Task: estimate the LDA result for K₂GeF₆ (Fm-3m, cubic) (remark: doubtful: it includes the strain energy of another functional's geometry).
Answer: formation energy -3.00 eV/atom
As measured, K2GeF6 (P-3m1) has a formation enthalpy of -2603 kJ/mol, or -2.998 eV per atom (at 298 K, by solution calorimetry).

Q: What does BEEF-vdW give for BaNiSnGe2 (I4mm) (remark: doubtful: it includes the strain energy of another functional's geometry)?
A: The formation energy is -0.41 eV/atom.

Task: estimate the MS1 result for perovskite SrIrO₃ (Pnma, orthorhombic) (remark: doubtful: it includes the strain energy of another functional's geometry).
Answer: formation energy -1.59 eV/atom

Task: estimate the SevenNet-l3i5 (machine-learned potential) result for Ba2Mg6Si3 (P-62m).
Answer: formation energy -0.21 eV/atom

Task: estimate the MACE-MPA-0+D3(BJ) (machine-learned potential) result for Y₆S₃Te₅Se (Cm, monoclinic).
Answer: formation energy -1.64 eV/atom

Task: estimate the rev-vdW-DF2 result for Hf₃Sc₃Ru₄Ga₂ (I4/mmm, tetragonal) (remark: doubtful: it includes the strain energy of another functional's geometry).
Answer: formation energy -0.68 eV/atom

Q: What does r2SCAN give for BaRhPtIn₂ (P4/nmm, tetragonal)?
A: The formation energy is -0.68 eV/atom.

Task: estimate the PET-OMat-S (machine-learned potential) result for Al₅As₃Se₃ (Pmm2, orthorhombic).
Answer: formation energy -0.64 eV/atom

Task: estimate the HSE06 result for Ta3Nb2Fe (Cmmm) (remark: doubtful: it includes the strain energy of another functional's geometry).
Answer: formation energy 0.09 eV/atom

Q: What does HSE06 give for Hf₂Zr₃NbN₆ (P4mm, tetragonal) (remark: doubtful: it includes the strain energy of another functional's geometry)?
A: The formation energy is -1.77 eV/atom.

Task: estimate the N12 result for Cs₂SrMgBr₆ (Fm-3m, cubic) (remark: doubtful: it includes the strain energy of another functional's geometry).
Answer: formation energy -1.74 eV/atom

Q: What does r2SCAN give for Ti5ZnGa2 (I4/mmm)?
A: The formation energy is -0.32 eV/atom.